| Compound | Space group | Case | experimental value | Functional | Remark | Result |
|---|---|---|---|---|---|---|
| monoclinic Hf6C5 | C2/m | +0.8% (001) biaxial strain | - | AM05 | - | near-Fermi-level density of states (DOS, window half-width ≈ 0.4 eV) 0.232 states/eV per atom |
| ZrTiH2 | Pm | +1.5% biaxial strain in the (001) plane, other dimensions held | - | DFT (PBE) | - | near-Fermi-level density of states (DOS, window half-width ≈ 0.4 eV) 0.661 states/eV per atom; energy relative to the unstrained structure 4.005 meV/atom; mean in-plane normal stress in the tension-positive convention 3.836 GPa |
| Rb3Sb2Cl9 | P321 | on the lattice of Cs3Sb2Cl9 | - | DFT (LDA) | - | calculated min. direct gap 2.124 eV |
| orthorhombic AsSbSe3 | Pnma | - | - | r2SCAN0 | - | calculated min. direct gap 1.760 eV |
| MgAgAs-type LuAuSn | - | +0.8% strain applied along the [001] axis | - | PW91 | - | near-Fermi-level density of states (DOS, window half-width ≈ 0.2 eV) 0.078 states/eV per atom |
| hexagonal TaMoSe4 | P-6m2 | - | - | rev-vdW-DF2 | - | lattice parameter along the a axis 3.377 Å; cell length c 12.93 Å; calculated density 7.705 g/cm³; mean NN distance 2.573 Å; shortest Se nearest-neighbour distance 2.555 Å; longest Se–X distance (X = first-shell neighbor) 2.592 Å |
| orthorhombic TaNb2WC4 | Pmm2 | +4.5% (001) biaxial strain | - | DFT (PBEsol) | - | average volume per atom 12 A^3/atom |
| rhombohedral In5P2As2Sb | R3m | - | - | GFN1-xTB (tight binding) | - | average volume per atom 29 A^3/atom |
| tetragonal YSc4InN6 | P4mm | - | - | MACE-MPA-0 (machine-learned potential) | - | modulus of rigidity (Hill average) 126.4 GPa; polycrystalline Young's modulus (Hill) 304.6 GPa; C11 371.2 GPa; C12 65.46 GPa; C13 104.7 GPa; C33 266.5 GPa |
| paraelectric LiNbO3 | - | 12 GPa | LiNbO3 (R3c) at ambient pressure: smallest direct gap = 4.12 eV (optical absorption) | DFT (PBEsol) | - | calculated min. direct gap 2.763 eV |
| ScInN2 | P-6m2 | +2.4% uniaxial strain along [0001] | - | PET-OMat-S (machine-learned potential) | without LO-TO splitting | highest optical phonon frequency at Γ 540 cm-1 |
| monoclinic Sc5YN6 | C2/m | - | - | PET-OMat-S (machine-learned potential) | without LO-TO splitting | highest optical phonon frequency at Γ 639 cm-1 |